Simulation summary

Task: estimate the hybrid DFT (HSE06) result for Pb2F2ClBr in #99 (-1.5% uniaxial strain along [100]).
Answer: computed band gap 4.1 eV

Task: estimate the HSE06@PBE result for Al2SeS in P-6m2.
Answer: computed band gap 2.0 eV

Q: What does LAK give for Heusler TiNi2Ga in #225?
A: The computed band gap is 0.0 eV.

Q: What does revPBE give for Ga3AlSb2As2 in #115?
A: The computed band gap is 0.4 eV.

Q: What does hybrid DFT (HSE06) give for Cd5ZnS6 in P3m1 (+0.5% biaxial strain in the (0001) plane)?
A: The computed band gap is 2.4 eV.

Q: What does PBE+SOC give for PtTe2 in #164 (-1% biaxial strain in the (10-10) plane)?
A: The computed band gap is 0.0 eV.
Experimentally, PtTe2 (1T monolayer, P-3m1) has a band gap of 0.51 eV (monolayer, film, scanning tunneling spectroscopy).

Q: What does DFT (PBEsol) give for PtNiGeSi in #26 (+0.5% biaxial strain in the (001) plane)?
A: The computed band gap is 0.0 eV.

Q: What does PBE0@PBE give for GeSi2O6 in #21?
A: The computed band gap is 7.3 eV.

Task: estimate the DFT (LDA) result for ScGaN2 in #156 (+1.8% shear strain between [11-20] and [0001]).
Answer: computed band gap 2.4 eV

Q: What does HSE06@PBE give for NaLiTaNbO6 in #146 (+1.2% biaxial strain in the (0001) plane)?
A: The computed band gap is 5.0 eV.

Task: estimate the AM05 result for Pb2SbVO6 in #38 (+2.25% biaxial strain in the (100) plane).
Answer: computed band gap 1.5 eV

Task: estimate the PBE0@PBE result for MgO in Fm-3m (-1.2% biaxial strain in the (001) plane).
Answer: computed band gap 7.0 eV
Experimentally, unstrained MgO (rock-salt, Fm-3m) has a band gap of 8.0 eV (approximate value).

Task: estimate the DFT (LDA) result for In2TeSe in #8 (Cm order with 41% unlike pairs) (remark: doubtful: the gap is so narrow that the bands may be crossed or inverted).
Answer: computed band gap 0.0 eV

Task: estimate the DFT (PBE) result for V2SnGe in #47.
Answer: computed band gap 0.0 eV

Task: estimate the DFT (r2SCAN) result for KHS in #11.
Answer: computed band gap 3.9 eV

Task: estimate the HSE06@PBE result for W3MoSe5Te3 in #156 (+3% shear strain between [11-20] and [0001]).
Answer: computed band gap 1.1 eV

Task: estimate the hybrid DFT (HSE06) result for PbBi2ZrO6 in R3 (R3 order with 100% unlike pairs).
Answer: computed band gap 3.1 eV

Q: What does DFT (PBE) give for Hf3NbN4 in #65?
A: The computed band gap is 0.0 eV.

Task: estimate the hybrid DFT (HSE06) result for Ga3Al3P5As in #156 (on the lattice of In3Al3P5As).
Answer: computed band gap 1.6 eV

Task: estimate the hybrid DFT (HSE06) result for SiGe in #51.
Answer: computed band gap 0.9 eV
When Si0.5Ge0.5 (alloy, amorphous) is measured, the optical gap is 1.43 eV (film, hydrogenated a-Si,Ge:H, about 50 at.% Ge, magnetron sputtered, Tauc plot).

Q: What does hybrid DFT (HSE06) give for HfTiO4 in #26 (-0.75% biaxial strain in the (100) plane)?
A: The computed band gap is 4.3 eV.
In experiments on HfTiO4 (orthorhombic, Pbcn), the optical gap is 3.42 eV (film, annealed, indirect allowed transition, XPS Hf:Ti 0.38:0.62, optical absorption).

Q: What does rSCAN give for YNbO4 in P-4m2?
A: The computed band gap is 2.1 eV.
Measurements on YNbO4 (C2/c) find an optical gap of 4.3 eV (luminescence excitation spectrum).

Q: What does HSE06@PBE give for a 2D slab of CdBr2 (on the lattice of CdCl2)?
A: The computed band gap is 4.4 eV.

Q: What does PBE0@PBE give for NaPdPSe4 in #140 (-1.5% biaxial strain in the (100) plane)?
A: The computed band gap is 2.3 eV.

Task: estimate the DFT (PBEsol) result for GeSi3O8 in C2.
Answer: computed band gap 4.6 eV

Task: estimate the DFT (PBEsol) result for ZnCdSSe in #6.
Answer: computed band gap 0.8 eV
Experimentally, Cd0.5Zn0.5S0.5Se0.5 (wurtzite, P63mc) has a band gap of 2.43 eV (film, 300 K, optical transmission).

Task: estimate the PBE0@PBE result for LiAsF6 in #148 (-1.6% biaxial strain in the (0001) plane).
Answer: computed band gap 9.0 eV

Task: estimate the DFT (PBEsol) result for zircon-type ScPO4 in I41/amd (+1% biaxial strain in the (001) plane, other dimensions held).
Answer: computed band gap 4.6 eV
In the lab, unstrained ScPO4 (I41/amd) shows a band gap of 7.2 eV.

Task: estimate the HSE06@PBE result for α-CsCl in #221.
Answer: computed band gap 6.5 eV
In experiments on it, the band gap is 8.3 eV.

Task: estimate the DFT (PBEsol) result for RuWCN in #156.
Answer: computed band gap 0.0 eV

Task: estimate the HSE06@PBE result for α-B6O (+0.8% uniaxial strain along [1-100]).
Answer: computed band gap 2.8 eV

Q: What does DFT (PBE) give for tetragonal LaOCl in P4/nmm (+1.5% biaxial strain in the (100) plane)?
A: The computed band gap is 4.1 eV.